Calculated properties

With r²SCAN+D3(BJ)-ATM, we obtain for δ′-NTi2 a resistivity times mean free path, ρλ (along c) of 25.20 10⁻¹⁶ Ω m².

Experiment gives MgO (Fm-3m) a volume of 9.33 Å³/atom (diffraction). With DFT-PBE, we obtain for MgO a volume of 9.6 Å³ per atom.

With optB88-vdW, we obtain for rorisite (CaClF) (+3% (001) biaxial strain, out-of-plane dimension fixed) (remark: doubtful) a hole mass (harmonic mean over directions) of 1.758 m_e.

As measured, ScN (Fm-3m) has a bulk modulus of 221 GPa (powder, synchrotron XRD in a diamond anvil cell to 53.9 GPa). Calculations on rock-salt ScN in Fm-3m with DFT-PBEsol yield a bulk modulus of 213 GPa.

With DFT-PBEsol, we obtain for Ga2PSb in R-3m, #166 (same cell size and shape as In2PSb) a resistivity times mean free path, ρλ (in the basal plane) of 9.817 10⁻¹⁶ Ω m² and a resistivity times mean free path, ρλ (along c) of 12.01 10⁻¹⁶ Ω m².

With DFT-PBEsol, we obtain for In2BPAs2 in I-4m2 a bulk modulus of 75 GPa.

Experimentally, MgF2 (P42/mnm) at ambient pressure has a volume of 10.88 Å³/atom (diffraction). Calculations on rutile MgF2 in P42/mnm (at 2 GPa) with DFT-PBEsol yield a volume of 10.8 Å³ per atom.

Calculations on AlGaN2 in R-3m, #166 with DFT-PBE yield a calculated band gap of 2.38 eV.

Calculations on LiNa2 in I4/mcm, #140 with DFT-PBEsol yield a formation energy of 0.05 eV per atom.

In the lab, unstrained O2Si (α-tridymite) shows a density of 2.27 g/cm³ (298 K). In the lab, unstrained O2Si (β-cristobalite, I-42d) shows a = 5.07, c = 7.17 Å. Calculations on β-cristobalite O2Si in I-42d, #122 (+1% strain applied along the [001] axis) with DFT-PBEsol yield a lattice constant a of 4.986 Å, a lattice constant c of 7.426 Å, a density of 2.162 g/cm³, a mean distance to the nearest neighbour of 1.621 Å, a shortest distance from O to its first shell of neighbours of 1.621 Å and a longest distance from O to its first shell of neighbours of 1.621 Å.

Experiment gives KO3Br (R3m) a volume of 16.95 Å³/atom (diffraction). With LAK, we obtain for KO3Br in R3m a volume of 16.6 Å³ per atom.

With EAM (force field), we obtain for AlCu2Ni in F-43m, #216 a shear modulus (Hill average) of 28.17 GPa, a Young's modulus (Hill average) of 77.86 GPa, an elastic constant C11 of 115.9 GPa, an elastic constant C12 of 106.7 GPa, an elastic constant C44 of 73.26 GPa and a Poisson's ratio (Hill average) of 0.382.

In the lab, K2S (Fm-3m) shows a volume of 33.65 Å³/atom (diffraction). Calculations on antifluorite K2S with DFT-PBE yield a volume of 34.6 Å³ per atom.

With GFN1-xTB (tight binding), we obtain for cubic BP (under an applied pressure of 2 GPa) a hole mass (harmonic mean over directions) of 0.239 m_e.

Experimentally, unstrained CdTi (P4/nmm) has a volume of 18.88 Å³/atom (diffraction). With rev-vdW-DF2, we obtain for CdTi in P4/nmm, #129 ((001)-plane biaxial strain: +1%) a volume of 18.8 Å³ per atom.

With MACE-MPA-0 (machine-learned potential), we obtain for AlAsNSc in P3m1, #156 an elastic constant C44 of 12.45 GPa, a Poisson's ratio (Hill average) of 0.402, a longitudinal speed of sound in a polycrystal of 5.434 km/s, a transverse speed of sound in a polycrystal of 2.203 km/s and an elastic Debye temperature of 282.0 K.

Calculations on rhombohedral Bi in R-3m, #166 (under an applied pressure of 4 GPa) with DFT-PBEsol yield a lowest optical phonon at the zone centre (negative if imaginary) of 56.77 cm⁻¹.

When F6NaRhTl2 (Fm-3m) is measured, the volume is 15.49 Å³/atom (diffraction). With DFT-PBEsol, we obtain for F6NaRhTl2 in Fm-3m, #225 a volume of 15.2 Å³ per atom.

Calculations on BGaP2 in P-4m2, #115 with PBEsol on HSE06 bands + SOC yield an electron mobility at 300 K (along c) of 1765 cm²/(V s), an electron mobility at 300 K (normal to the strained plane) of 1765 cm²/(V s), a hole mobility at 300 K (mean over directions) of 634.8 cm²/(V s), a hole mobility at 300 K (in the basal plane) of 589.2 cm²/(V s) and a hole mobility at 300 K (in the strained plane, on average) of 589.2 cm²/(V s).

Calculations on Cd2SSe2Sn in I4mm, #107 with DFT-PBEsol yield a lowest optical phonon at the zone centre (negative if imaginary) of 21.17 cm⁻¹.

Calculations on CsO in P6_3/mmc, #194 with DFT-PBE (remark: doubtful) yield a hole mass (harmonic mean over directions) of 1.857 m_e.

Calculations on O3-CoNaO2 in R-3m, #166 ((0001)-plane biaxial strain: +1%) with DFT (LDA) yield a volume of 9.0 Å³ per atom.

With TPSS, we obtain for Al3BN2P2 in P-4m2, #115 (+2.4% strain applied along the [001] axis) (remark: doubtful: the gap is so narrow that the bands may be crossed or inverted) a calculated smallest direct gap of 0.361 eV.

Experimentally, unstrained BaO3Ti (tetragonal, P4mm) has a smallest direct gap of 3.05 eV (single crystal, 298 K, from k^2 extrapolation, optical absorption edge). With TPSS, we obtain for rhombohedral BaO3Ti in R3m, #160 ((0001)-plane biaxial strain: +0.5%) a calculated smallest direct gap of 2.932 eV.

With DFT-r2SCAN, we obtain for shandite-type Rh3S2Sn2 a volume of 17.8 Å³ per atom.

Experimentally, unstrained Hf (P63/mmc) has an electron–phonon coupling constant of 0.34 (by McMillan's formula). Calculations on hcp Hf in P63/mmc (+6.75% shear strain between [1-100] and [11-20]) with DFT-PBEsol yield a lowest optical phonon at the zone centre (negative if imaginary) of 74.74 cm⁻¹, an electron-phonon coupling constant λ of 0.813 and an electrons' mean free path at 300 K of 3.440 nm.

Calculations on beta-AlLi in Fd-3m, #227 (under an applied pressure of 5 GPa) with DFT-PBEsol yield an electron-phonon coupling constant λ of 0.250 and an electrons' mean free path at 300 K of 13.88 nm.

Calculations on WC-type HfS with revTPSS yield a volume of 16.8 Å³ per atom.

Experiment gives LaCu2 (P6/mmm) at ambient pressure a volume of 20.76 Å³/atom (diffraction). With DFT (LDA), we obtain for LaCu2 in P6/mmm (at 2.5 GPa) a volume of 18.6 Å³ per atom.

As measured, Rh (Fm-3m) has a longitudinal speed of sound of 6194 m/s (fcc), a transverse speed of sound of 3470 m/s and a Debye temperature of 480 K (low-temperature value). With PET-OMAD-S (machine-learned potential), we obtain for Rh in Fm-3m a longitudinal speed of sound in a polycrystal of 6.355 km/s, a transverse speed of sound in a polycrystal of 3.745 km/s and an elastic Debye temperature of 519.2 K.

With DFT-PBEsol, we obtain for half-Heusler GeNiTi in F-43m, #216 (under an applied pressure of 6 GPa) a hole mass (harmonic mean over directions) of 0.879 m_e.

Measurements on SZn (F-43m) find a band gap of 3.8 eV (cubic, single crystal). With GLLB-SC, we obtain for sphalerite (SZn) a calculated band gap of 3.74 eV.